SCAN run on hexagonal MoSn₂ (space group P6₂22), (0001) facet, 4.9 Å thin film finished: vacuum work function = 4.37 eV
r²SCAN+D4 run on hexagonal CaIn₂P₂ (space group P6₃/mmc), (112̄0) facet, 6.0 Å thin film finished: vacuum work function = 4.26 eV
PBEsol run on tetragonal Au₂Ti (space group I4/mmm), (110) facet, 12.1 Å thin film finished: vacuum work function = 4.75 eV
optB88-vdW run on orthorhombic PtSi (space group Pnma), (010) surface, 5.4 Å film finished: vacuum work function = 5.03 eV [experiment: PtSi (Pnma): work function 5.4 eV (300 K)]
PBE run on V (space group Im-3m), (110) surface, 10.6 Å film finished: vacuum work function = 4.76 eV [experiment: V (Im-3m): work function 4.3 eV (bulk)]
PBEsol run on orthorhombic Al₂CuTi (space group Pmn2₁), (100) facet, 8.2 Å thin film finished: vacuum work function = 4.38 eV
LDA run on Td-tungsten(IV) telluride, two-dimensional crystal, layer number N = 1 finished: vacuum work function = 4.64 eV [experiment: WTe2 (Pmn21): work function 4.9 eV ((001) face, laser ARPES)]
PBE run on body-centered cubic elemental tantalum, (111) facet, 8.5 Å thin film finished: vacuum work function = 3.77 eV [experiment: work function 3.95 eV (bcc, single crystal, (111) face)]